DFT results

At the r²SCANh level, LuBi2O4Br [P4/mmm] shows an average volume per atom of 17.0 Å3/atom. When it is measured, the volume is 16.82 Å³/atom (diffraction).
At the r²SCAN+rVV10 level, Be(OH)2 [C2] shows an average volume per atom of 6.9 Å3/atom. In experiments on Be(OH)2 (P212121), the volume is 7.38 Å³/atom (diffraction).
At the DFT-r2SCAN level, LiSrNbO4 [I-4] shows an average volume per atom of 14.6 Å3/atom.
According to DFT-PBE, LuFe3Co2 [P6/mmm] has an average volume per atom of 14.1 Å3/atom.
According to DFT-r2SCAN, CsNbN2 [Fd-3m] has an average volume per atom of 22.0 Å3/atom.
According to DFT-r2SCAN, LuCuZn3Te5 [P3m1] has an average volume per atom of 28.1 Å3/atom.
At the DFT-PBE level, BaPbVI6 [R3] shows an average volume per atom of 47.2 Å3/atom.
According to DFT-PBE, K2Y2H7 [R-3m] has an average volume per atom of 15.5 Å3/atom.
At the DFT-r2SCAN level, BaAgSn [P-6m2] shows an average volume per atom of 30.9 Å3/atom.
At the DFT-r2SCAN level, Ba5Ga5Bi [P-6m2] shows an average volume per atom of 31.4 Å3/atom.
According to DFT-PBE, NaBaGdTe3 [Cmcm] has an average volume per atom of 35.0 Å3/atom.
At the DFT-r2SCAN level, Ca3OsH6 [Cmc2_1] shows an average volume per atom of 14.1 Å3/atom.
At the r²SCAN+rVV10 level, Rb3IrBr6 [P2_1/c] shows an average volume per atom of 34.2 Å3/atom.
At the DFT-r2SCAN level, ScCuC [Pnma] shows an average volume per atom of 11.4 Å3/atom.
At the DFT-r2SCAN level, Pd5PtCu2 [P4/nmm] shows an average volume per atom of 14.2 Å3/atom.
According to r²SCAN+rVV10, HgPt(CN)2 [Aem2] has an average volume per atom of 19.5 Å3/atom.
According to r²SCAN+rVV10, NaZnAuS2 [Pccm] has an average volume per atom of 21.2 Å3/atom.
According to DFT-PBE, Nb7Rh [I4/mcm] has an average volume per atom of 18.0 Å3/atom.
According to DFT-PBE, MnFe2P6 [Pnnm] has an average volume per atom of 12.9 Å3/atom.
At the DFT-HSE06 level, Lu2ZnZrO6 [P-4m2] shows an average volume per atom of 12.7 Å3/atom.
At the DFT-r2SCAN level, tetragonal CsN3 [I4/mcm] shows an average volume per atom of 21.8 Å3/atom.
At the DFT-r2SCAN level, Ba5In4Te4S7 [Imm2] shows an average volume per atom of 32.4 Å3/atom. When Ba5In4Te4S7 (Imm2) is measured, the volume is 31.43 Å³/atom (293 K, diffraction).
At the DFT-r2SCAN level, RbPbF3 [Pna21] shows an average volume per atom of 20.5 Å3/atom.
According to DFT-r2SCAN, Mn3Co5NiGe3 [Imm2] has an average volume per atom of 11.7 Å3/atom.
According to DFT-r2SCAN, Sr2RhAg [Fm-3m] has an average volume per atom of 25.9 Å3/atom.
According to DFT-r2SCAN, NpPuO4 [P4/mmm] has an average volume per atom of 13.2 Å3/atom.
According to DFT-r2SCAN, Cs2AgCuO2 [P2_1/c] has an average volume per atom of 27.1 Å3/atom.
At the r²SCAN+U level, Li2NiTiO4 [I4/mmm] (spin-restricted) shows an average volume per atom of 8.3 Å3/atom.
At the r²SCAN+rVV10 level, NiC4N4H4 [C2/m] shows an average volume per atom of 12.6 Å3/atom.
According to r²SCAN+U, CaCrF5 [C2/c] has an average volume per atom of 14.1 Å3/atom. As measured, it has a volume of 14.11 Å³/atom (diffraction).
At the DFT-HSE06 level, BaBeSe2 [I-42d] shows an average volume per atom of 25.0 Å3/atom.
According to DFT-r2SCAN, fcc FeH has an average volume per atom of 6.8 Å3/atom.